DFT results

* InBP2 (space group #156): PET-OMat-S (machine-learned potential) (remark: without LO-TO splitting) maximum zone-center phonon frequency (no LO-TO splitting) 677 cm^-1
* Cu2CdGeSe4 (space group I-42m): PBE (remark: without LO-TO splitting) maximum zone-center phonon frequency (no LO-TO splitting) 246 cm^-1; vs expt.: Cu2CdGeSe4 (Pmn21): highest zone-centre phonon = 277 cm⁻¹ (powder, 295 K, micro-Raman)
* BN (space group F-43m), +2.4% uniaxial strain along [110], other dimensions held: r2SCAN (remark: without LO-TO splitting) maximum zone-center phonon frequency (no LO-TO splitting) 1047 cm^-1; vs expt.: unstrained BN (zinc blende (cubic), F-43m): highest zone-centre phonon = 1056 cm⁻¹ (Raman scattering)
* CdZnS2 (space group R3m): PBEsol (remark: without LO-TO splitting) maximum zone-center phonon frequency (no LO-TO splitting) 324 cm^-1
* Bi2S3 (bismuth trisulfide) (space group #166), -1.5% biaxial strain in the (0001) plane: r²SCAN+D3(BJ) (remark: without LO-TO splitting) maximum zone-center phonon frequency (no LO-TO splitting) 281 cm^-1
* MgCdF4 (space group #65), -1.5% biaxial strain in the (010) plane: PBEsol (remark: without LO-TO splitting) maximum zone-center phonon frequency (no LO-TO splitting) 509 cm^-1
* Pb2HfZrO6 (space group #123), at 16 GPa: LDA (remark: without LO-TO splitting) maximum zone-center phonon frequency (no LO-TO splitting) 891 cm^-1
* Fe3Co3PtNi5 (space group #6): EAM (force field) (remark: without LO-TO splitting) maximum zone-center phonon frequency (no LO-TO splitting) 305 cm^-1
* hexagonal gallium(II) sulfide, +3% biaxial strain in the (0001) plane, other dimensions held: PBE+D3(BJ) (remark: without LO-TO splitting) maximum zone-center phonon frequency (no LO-TO splitting) 337 cm^-1; vs expt.: unstrained GaS (β, P63/mmc): highest zone-centre phonon = 360.6 cm⁻¹ (single crystal, 298 K, A1g, highest Raman-active mode, Raman scattering)
* Ge3Si (space group #160), +3.6% shear strain between [0001] and [11-20]: PBE (remark: without LO-TO splitting) maximum zone-center phonon frequency (no LO-TO splitting) 384 cm^-1
* NbMo (space group #221), on the lattice of WMo: PBE (remark: without LO-TO splitting) maximum zone-center phonon frequency (no LO-TO splitting) 271 cm^-1
* vacancy-ordered double perovskite Cs2TeCl6 (space group Fm-3m), -1% biaxial strain in the (001) plane: r2SCAN (remark: without LO-TO splitting) maximum zone-center phonon frequency (no LO-TO splitting) 281 cm^-1; vs expt.: unstrained Cs2TeCl6 (Fm-3m): highest zone-centre phonon = 289 cm⁻¹ (single crystal, Raman)
* Be2Zn3S3Se2 (space group #160): MACE-MPA-0+D3(BJ) (machine-learned potential) (remark: without LO-TO splitting) maximum zone-center phonon frequency (no LO-TO splitting) 550 cm^-1
* PtS2 (platinum(IV) sulfide) (space group #164): LDA (remark: without LO-TO splitting) maximum zone-center phonon frequency (no LO-TO splitting) 336 cm^-1; vs expt.: PtS2 (P-3m1): highest zone-centre phonon = 343 cm⁻¹ (film, Raman)
* Hg2SeTe (space group R3m): Stillinger-Weber (force field) (remark: without LO-TO splitting) maximum zone-center phonon frequency (no LO-TO splitting) 206 cm^-1
* In3GaP4 (space group #8): MACE-MPA-0 (machine-learned potential) (remark: without LO-TO splitting) maximum zone-center phonon frequency (no LO-TO splitting) 331 cm^-1
* fluorite-type copper dialuminide (space group #225): PBE (remark: without LO-TO splitting) maximum zone-center phonon frequency (no LO-TO splitting) 273 cm^-1
* CsKOs4O12 (space group #119): SevenNet-0 (machine-learned potential) (remark: doubtful; without LO-TO splitting) maximum zone-center phonon frequency (no LO-TO splitting) 667 cm^-1
* GaInPSb (space group Pmm2), +2% biaxial strain in the (001) plane: WC (remark: without LO-TO splitting) maximum zone-center phonon frequency (no LO-TO splitting) 295 cm^-1
* BiSbSe2Te, nanosheet, +1% biaxial strain in its plane: PET-OMat-S (machine-learned potential) (remark: without LO-TO splitting) maximum zone-center phonon frequency (no LO-TO splitting) 171 cm^-1
* NaCl-type cerium monoxide, -1.5% biaxial strain in the (111) plane: r2SCAN (remark: without LO-TO splitting) maximum zone-center phonon frequency (no LO-TO splitting) 372 cm^-1
* Li2SnMoO6 (space group #148): LDA (remark: without LO-TO splitting) maximum zone-center phonon frequency (no LO-TO splitting) 849 cm^-1
* Ti2AgIn (space group #99), +2% uniaxial strain along [100], other dimensions held: LDA (remark: without LO-TO splitting) maximum zone-center phonon frequency (no LO-TO splitting) 265 cm^-1
* AgCuO4 (space group #74): MACE-MPA-0 (machine-learned potential) (remark: without LO-TO splitting) maximum zone-center phonon frequency (no LO-TO splitting) 575 cm^-1
* α-mercuric sulfide, -3% biaxial strain in the (0001) plane, other dimensions held: PET-OMat-S+D3(BJ) (machine-learned potential) (remark: without LO-TO splitting) maximum zone-center phonon frequency (no LO-TO splitting) 315 cm^-1; vs expt.: unstrained HgS (P3121): highest zone-centre phonon = 342 cm⁻¹ (Raman and infrared spectroscopy)
* MnFePd6 (space group #225): PET-OMat-S (machine-learned potential) (remark: without LO-TO splitting) maximum zone-center phonon frequency (no LO-TO splitting) 237 cm^-1
* MgInSe2I (space group P2/m): PBEsol (remark: without LO-TO splitting) maximum zone-center phonon frequency (no LO-TO splitting) 299 cm^-1
* rhombohedral lanthanum aluminum oxide, +1% biaxial strain in the (0001) plane: LDA (remark: without LO-TO splitting) maximum zone-center phonon frequency (no LO-TO splitting) 757 cm^-1
* rutile-type ZrO2 (space group P42/mnm): LDA (remark: without LO-TO splitting) maximum zone-center phonon frequency (no LO-TO splitting) 786 cm^-1; vs expt.: ZrO2 (monoclinic, P21/c): highest zone-centre phonon = 753 cm⁻¹ (powder, Raman spectroscopy)
* ZnBeSeTe (space group #156): PBE (remark: without LO-TO splitting) maximum zone-center phonon frequency (no LO-TO splitting) 490 cm^-1
* CoCu (space group P63/mmc): MEAM (force field) (remark: without LO-TO splitting) maximum zone-center phonon frequency (no LO-TO splitting) 229 cm^-1
* GeTe (germanium monotelluride), nanosheet, +1% biaxial strain in its plane: WC (remark: without LO-TO splitting) maximum zone-center phonon frequency (no LO-TO splitting) 199 cm^-1